## MoNb2CN2 (space group P3m1)
PET-OMAD-S (machine-learned potential) results
volume: 10.5 Å³/atom

## SrTl₂ (space group P6₃/mmc, hexagonal)
PBEsol results
volume: 30.5 Å³/atom
experiment: volume 30.53 Å³/atom (diffraction)

## spinel Co₃O₄, biaxial ε∥ = +2.4%, (111) plane
PET-OMat-S (machine-learned potential) results
volume: 9.9 Å³/atom
experiment: unstrained Co3O4 (Fd-3m): volume 9.43 Å³/atom (296 K, diffraction)

## Ba₂O₆SnZr (space group Fm-3m, cubic)
PBEsol results
volume: 14.6 Å³/atom

## AuAg3 (space group Cmmm), +1.5% uniaxial strain along [001]
PET-OMat-S (machine-learned potential) results
volume: 17.9 Å³/atom

## Al₂O₆SnSr (space group I-42m, tetragonal)
r2SCAN results
volume: 10.3 Å³/atom

## GeMg₂O₆Si (space group R3, rhombohedral)
PBEsol results
volume: 9.3 Å³/atom

## Hf₂O₁₀Zr₃ (space group R-3m, rhombohedral), pressure: 2.5 GPa
SevenNet-0+D3(BJ) (machine-learned potential) results
volume: 10.9 Å³/atom